First-principles data

When a nanosheet of TiSSe is calculated with optB86b-vdW (remark: doubtful), the WF is 5.59 eV.
We ran DFT (LDA) on the (110) surface of AuCu2Sn3 (C2/m) (8.2 Å film) and found that its WF is 4.51 eV.
We ran vdW-DF-cx on the (010) face of V2TaMoC4 (#12) (d_slab = 4.5 Å) and found that its WF is 4.25 eV.
We ran DFT (LDA) on the (001) face of orthorhombic IrSi (d_slab = 6.3 Å) and found that its WF is 5.04 eV. When IrSi (Pnma) is measured, the work function is 5.08 eV (photoemission in UHV).
We ran PBEsol+U on the (11-20) face of delafossite PdCoO2 (#166) (d_slab = 5.7 Å) and found that its WF is 5.10 eV. As measured, PdCoO2 (R-3m) has a work function of 7.8 eV (single crystal, (0001) face, scanning tunnelling microscopy).
When a nanosheet of CrNbS4 (#8) (1-layer) is calculated with DFT-PBE, the WF is 6.00 eV.
We ran SCAN on the (001) face of orthorhombic PtGe (d_slab = 12.3 Å) and found that its WF is 4.78 eV.
We ran PW91 on the (110) face of Mo (#229) (d_slab = 17.9 Å) and found that its WF is 4.21 eV. In the lab, it shows a work function of 4.83 eV (single crystal, (110) face, field emission Fowler-Nordheim slope).
We ran DFT-PBEsol on the (11-20) face of Li3InGa (#160) (d_slab = 11.5 Å) and found that its WF is 3.93 eV.
We ran DFT-PBEsol on the (110) face of C49 ZrSi2 (d_slab = 14.3 Å) and found that its WF is 3.16 eV. In experiments on ZrSi2 (Cmcm), the work function is 3.8 eV (298 K).
When the (110) face of NbP (#109) (d_slab = 3.5 Å) is calculated with DFT (LDA), the WF is 4.59 eV.
We ran DFT-PBE on the (010) surface of C54 TiSi2 (Fddd) (8.3 Å film) and found that its WF is 4.50 eV. Experimentally, TiSi2 (Fddd) has a work function of 3.95 eV.
We ran DFT-PBE on the (0001) face of Cu3Sn (#194) (d_slab = 4.3 Å) and found that its WF is 4.37 eV.
We ran DFT (LDA) on the (111) surface of AuCu3-type ScIn3 (Pm-3m) (10.3 Å film) and found that its WF is 4.34 eV.
When a sheet of W2HfMoS4Se4 (Pm) (2 layers) is calculated with r2SCAN+rVV10 (remark: doubtful), the WF is 5.81 eV.
When the (010) face of PtPdGe2 (#26) (d_slab = 18.4 Å) is calculated with DFT-PBEsol, the WF is 4.79 eV.
We ran DFT-PBE on the (010) surface of Mo2C (Pbcn) (12.1 Å film) and found that its WF is 4.11 eV. As measured, Mo2C (phase not stated) has a work function of 4.74 eV.
When a nanosheet of PbSi3C3Sn is calculated with DFT-PBE (remark: doubtful), the WF is 4.22 eV.
When a (110) film of Ni2ZnGa (about 8 Å thick, with In for the outermost Ga) is calculated with DFT-PBE, the WF is 4.39 eV.
When the (10-10) surface of BaCu (P63/mmc) (3.9 Å film) is calculated with DFT (LDA), the WF is 1.67 eV. Experimentally, BaCu (P63/mmc) has a work function of 2.5 eV.
When the (110) surface of CoGe (Pm-3m) (6.1 Å film) is calculated with DFT-PBEsol, the WF is 4.77 eV.
When a nanosheet of WVS4 (#12) (3-layer stack) is calculated with PBE+rVV10L, the WF is 5.91 eV.
When the (100) face of γ-TiCu (d_slab = 9.4 Å) is calculated with DFT-r2SCAN, the WF is 3.59 eV.
When the (001) face of LaNiBN (#129) (d_slab = 22.4 Å) is calculated with RPBE, the WF is 2.01 eV.
When the (001) face of MgZn2O3 (#71) (d_slab = 4.5 Å) is calculated with DFT-PBE, the WF is 5.20 eV.
We ran DFT-PBE on a (100)-oriented film of VO2 (thickness ≈ 9 Å, Se substituted for the outermost O) and found that its WF is 5.22 eV.
When the (10-10) surface of NiAs-type NiBi (P63/mmc) (7.1 Å film) is calculated with DFT-PBE, the WF is 4.24 eV.
We ran DFT-PBE on the (100) surface of TiNbP2 (Imm2) (5.0 Å film) and found that its WF is 4.25 eV.
When the (100) face of CoAuPb4 (#97) (d_slab = 13.8 Å) is calculated with DFT-PBEsol, the WF is 3.72 eV.
When the (100) face of PtGe2 (#58) (d_slab = 11.6 Å) is calculated with RPBE, the WF is 4.51 eV.
When the (010) face of PdNiGeSi (#26) (d_slab = 5.9 Å) is calculated with RPBE, the WF is 3.89 eV.
We ran DFT-PBE on the (100) surface of VCo2NiSi2 (Pmn21) (5.4 Å film) and found that its WF is 4.73 eV.